Computed values

Q: What does r2SCAN+U+rVV10 give for åkermanite-type Ba2CoGe2O7?
A: The average volume per atom is 16 Å³ per atom.
As measured, Ba2CoGe2O7 (P-421m) has a volume of 16.32 Å³/atom (300 K, diffraction).

Task: estimate the DFT-PBEsol result for C54 titanium digermanide.
Answer: average volume per atom 15 Å³ per atom
In experiments on it, the volume is 15.97 Å³/atom (diffraction).

Q: What does DFT-r2SCAN give for LuGa3 (Pm-3m)?
A: The average volume per atom is 18 Å³ per atom.
Measurements on it find a volume of 18.11 Å³/atom (diffraction).

Q: What does DFT-r2SCAN give for Y4GeTe3 (Pm-3m)?
A: The average volume per atom is 28 Å³ per atom.

Q: What does rev-vdW-DF2 give for trigonal Pb2La4Cl3 (P-3m1)?
A: The average volume per atom is 32 Å³ per atom.

Q: What does DFT-r2SCAN give for tetragonal Zn5In2S8 (I-4m2)?
A: The average volume per atom is 22 Å³ per atom.

Task: estimate the DFT-r2SCAN result for triclinic Sr3Ge2B6O16 (P-1).
Answer: average volume per atom 11 Å³ per atom
When it is measured, the volume is 10.87 Å³/atom (293 K, diffraction).

Q: What does DFT-r2SCAN give for ZrCuSiAs-type LaZnAsO?
A: The average volume per atom is 19 Å³ per atom.

Q: What does DFT-r2SCAN give for tetragonal Sr2CaBN3 (P4/mmm)?
A: The average volume per atom is 17 Å³ per atom.

Q: What does HSE06+D3 give for Ba2CdAs2 (Cmc21)?
A: The average volume per atom is 31 Å³ per atom.
When it is measured, the volume is 32.18 Å³/atom (150 K, diffraction).

Q: What does DFT-PBEsol give for hexagonal Sc5Ru3 (P6_3/mcm)?
A: The average volume per atom is 18 Å³ per atom.

Task: estimate the r2SCAN+U result for monoclinic CaNi2(O2)(PO4)2 (C2/m).
Answer: average volume per atom 11 Å³ per atom

Task: estimate the DFT-r2SCAN result for rhombohedral Mn3PdS6 (R-3).
Answer: average volume per atom 18 Å³ per atom

Q: What does DFT-r2SCAN give for LuAgSn (P-62m)?
A: The average volume per atom is 23 Å³ per atom.

Task: estimate the DFT-r2SCAN result for CsDyO2 (P63/mmc).
Answer: average volume per atom 18 Å³ per atom

Task: estimate the r2SCAN+rVV10 result for tetragonal CaRu2P2 (I4/mmm).
Answer: average volume per atom 16 Å³ per atom

Task: estimate the DFT-HSE06 result for monoclinic Cu2HgGeSe2S2 (C2).
Answer: average volume per atom 22 Å³ per atom

Task: estimate the DFT-r2SCAN result for cubic Ba2SmSbO6 (Fm-3m).
Answer: average volume per atom 16 Å³ per atom
As measured, it has a volume of 15.37 Å³/atom (diffraction).

Q: What does DFT-HSE06 give for InGeSe (R-3m)?
A: The average volume per atom is 29 Å³ per atom.

Task: estimate the DFT-r2SCAN result for hexagonal Ti2SiN (P6_3/mmc).
Answer: average volume per atom 12 Å³ per atom

Task: estimate the r2SCAN+U result for Mg30MnVO32 (P4/mmm).
Answer: average volume per atom 9 Å³ per atom

Q: What does r2SCAN+rVV10 give for tetragonal ZrSnTe (P4/nmm)?
A: The average volume per atom is 24 Å³ per atom.

Q: What does DFT-r2SCAN give for wolframite-type gallium tantalate (P2/c)?
A: The average volume per atom is 11 Å³ per atom.

Q: What does DFT-HSE06 give for tetragonal Tb2Ti2O5S2 (I4/mmm)?
A: The average volume per atom is 15 Å³ per atom.
Experiment gives it a volume of 14.89 Å³/atom (diffraction).

Q: What does DFT-r2SCAN give for orthorhombic LaCuGe2 (Cmcm)?
A: The average volume per atom is 20 Å³ per atom.

Task: estimate the r2SCAN+rVV10 result for MgAu2Ga2 (Pmmn).
Answer: average volume per atom 18 Å³ per atom

Task: estimate the DFT-r2SCAN result for orthorhombic V6Mo5Fe (Immm).
Answer: average volume per atom 14 Å³ per atom

Task: estimate the r2SCAN+U result for angelellite (Fe4O3(AsO4)2) (P-1).
Answer: average volume per atom 11 Å³ per atom
In experiments on it, the volume is 11.08 Å³/atom (diffraction).

Q: What does DFT-r2SCAN give for Fe5Zn4 (I4/mmm)?
A: The average volume per atom is 13 Å³ per atom.

Task: estimate the DFT-r2SCAN result for tetragonal Fe4Ge (I4/m).
Answer: average volume per atom 12 Å³ per atom

Task: estimate the r2SCAN+rVV10 result for orthorhombic Na2Si2S5 (Cmcm).
Answer: average volume per atom 23 Å³ per atom
When it is measured, the volume is 23.18 Å³/atom (diffraction).

Q: What does DFT-r2SCAN give for tetragonal Zn3CoFe8O16 (P-4m2)?
A: The average volume per atom is 11 Å³ per atom.